Computed values

According to DFT-PBEsol, orthorhombic gersdorffite (AsNiS) has a calculated band-gap energy of 0.0 eV. At the SevenNet-0 (machine-learned potential) level, neutral Ni(Y) in IrNi3Y2 [R-3m, no. 166] (24-site supercell, all Δμ = 0 relative to the elemental phases) shows a defect formation enthalpy ΔH_f of 1.4 eV. According to DFT-r2SCAN, Bi3SbO2S4 [Cm] (remark: doubtful) has a harmonic average of the effective mass of holes over crystal directions of 2.015 mₑ. According to DFT-HSE06, CsMgTlF4 [I4mm] has an a-axis lattice constant of 4.108 angstrom, a lattice constant c of 15.13 angstrom, a crystallographic density D_x of 5.693 g/cc, a mean nearest-neighbour (NN) spacing of 2.249 angstrom and a mean interatomic distance between magnesium and its 6 nearest neighbouring atoms of 2.024 angstrom. Experiment gives undoped In2S3 (I41/amd) a band gap of 2.12 eV (powder, optical characterisation). According to MGGAC, Na(In) in corundum-type In2S3 (1 out of 12) has a calculated largest spacing between adjacent energy levels near the Fermi level of 1.346 eV and a calculated energy of the lowest unoccupied state relative to the highest occupied state of 0.000 eV. According to DFT-r2SCAN, a B4MoV2(100) slab [Immm, no. 71] (slab thickness = 7.5 Å) has a work function of 4.7 eV. At the DFT-HSE06 level, Al3Ca2GaMg10 [C2, no. 5] (remark: doubtful: the cell and its end members may not have kept one structure) shows a mixing enthalpy with respect to Immm CaMg5Ga2 and Immm CaMg5Al2 of 10.21 meV atom⁻¹. At the rev-vdW-DF2 level, a film with its surfaces parallel to the (100) planes of Br4CaK2 (≈12-Å-thick layer with the outermost Br substituted by I, indices in the ordered crystal's lattice basis) shows an ionisation energy of 6.0 eV.